Computed values

PBEsol gives the arsenopyrite FeAsS(001) surface (film thickness 7.9 Å) (remark: doubtful) a workfunction of 4.9 eV.
In the lab, the (0001) surface of Co (P63/mmc) shows a work function of 5.1 eV (hcp, (0001) face, 300 K, photoemission). PBEsol gives the hcp Co(0001) surface (film thickness 9.9 Å) a workfunction of 5.1 eV.
PBEsol gives the RhWO2S2(010) surface (Cmmm, no. 65) (film thickness 8.0 Å) a workfunction of 5.5 eV.
PBE gives the Fe2GaN3(010) surface (Imm2, no. 44) (film thickness 14.2 Å) (remark: doubtful) a workfunction of 5.6 eV.
optB86b-vdW gives the Pt2Al3(0001) surface (P-3m1, no. 164) (film thickness 15.7 Å) a workfunction of 4.3 eV.
Measurements on Zn (P63/mmc) find a work function of 4.31 eV (293 K, photoelectric threshold). RPBE predicts that the hcp Zn(10-10) surface (film thickness 11.4 Å) has a workfunction of 4.1 eV.
LDA gives a (001) film of InP (thickness ≈ 14 Å, B substituted for the outermost In) a workfunction of 6.0 eV.
LDA predicts that the W4Mo(100) surface (C2/m, no. 12) (film thickness 6.4 Å) has a workfunction of 4.2 eV.